LAK predicts that Pb4Se3Te [Cmmm, #65] has a ΔE_f of -0.65 eV per atom. DFT-r2SCAN predicts that LuCuSSe [P3m1, #156] (remark: without LO-TO splitting) has a highest phonon wavenumber at q = 0 (without LO–TO splitting) of 325 cm^-1. DFT-r2SCAN gives KN3 [R-3m] (+6.75% shear strain between [1-100] and [11-20]) a lowest zone-center optical phonon frequency (negative if imaginary) of 121.2 cm^-1, a mean high-frequency relative permittivity of 2.143 and a direction-averaged n(0) of 1.464. Measurements on unstrained KN3 (I4/mcm) find an electronic permittivity of 2.3. DFT-r2SCAN gives La3SbBiAs [C2/c] a ρ_calc of 6.700 g/cc, a mean NN distance of 3.179 Å, an a-axis length of 7.955 Å, a unit cell dimension b of 13.74 Å, a cell parameter along the c axis of 7.904 Å and a cell angle beta (conventional cell) of 109.3 °. DFT-r2SCAN gives La4Ni3PtZn2 [Cm, #8] a ΔE_f of -0.50 eV per atom. PET-OMAD-S (machine-learned potential) predicts that Al3N2As [P63mc] (remark: without LO-TO splitting) has a highest phonon wavenumber at q = 0 (without LO–TO splitting) of 693 cm^-1. PBEsol on HSE06 bands + SOC gives GeSi7 [I-42m, #121] (remark: doubtful) a hole mobility perpendicular to the c axis at room temperature of 756.9 cm²/(V s), a μ_h along c at room temperature of 760.7 cm²/(V s), a 300 K average hole mobility in the plane of the applied strain of 756.9 cm²/(V s) and a hole mobility perpendicular to the strained plane at room temperature of 760.7 cm²/(V s). DFT-r2SCAN predicts that VTaSi [P4/nmm] has a ρ_calc of 9.312 g/cc, a mean NN distance of 2.493 Å, an a-axis length of 3.680 Å, a cell parameter along the c axis of 6.848 Å and an avg. NN distance at the V site (5 neighbors) of 2.601 Å. r2SCAN+rVV10 gives PdTe [R-3m, #166] a DOS within ~0.2 eV of E_F of 0.485 states/eV per atom and a ⟨v_F⟩ of 7.982 10⁵ m/s. r2SCAN+SOC gives Sc2ZrGaC [P4/mmm, #123] a mean atomic volume of 17.8 Å3/atom. DFT-HSE06 gives MgCdZnMoO6 [R3, #146] (remark: doubtful) an effective mass of electrons of 1.57 m_e. DFT-PBEsol gives Sc6As2PSe3 [C2/m, #12] a mean atomic volume of 19.4 Å3/atom. DFT-PBEsol gives Zr3Ir2NiZnAl2 [Amm2] (on the lattice of Ti3Ir2NiZnAl2) a calculated bandgap of 0.00 eV. PET-MAD-S 1.6 (machine-learned potential) predicts that Cs2HgGeCl6 [Fm-3m] has a G_VRH of 13.29 GPa, an E_Hill of 34.95 GPa, an elastic stiffness coefficient c11 of 49.32 GPa, an elastic stiffness coefficient c12 of 22.48 GPa, an elastic stiffness coefficient c44 of 13.21 GPa and a VRH Poisson's ratio of 0.315. PET-OMAD-S+D3(BJ) (machine-learned potential) gives SeO2 [Pmc21, #26] (uniaxial strain ε = +2% along [010]) a mean atomic volume of 13.5 Å3/atom. When unstrained SeO2 (P42/mbc) is measured, the volume is 14.75 Å³/atom (286 K, diffraction). vdW-DF-C09 gives Sc4PdNi2Cu [R-3m] (+1% biaxial strain in the (10-10) plane) a mean atomic volume of 16.2 Å3/atom.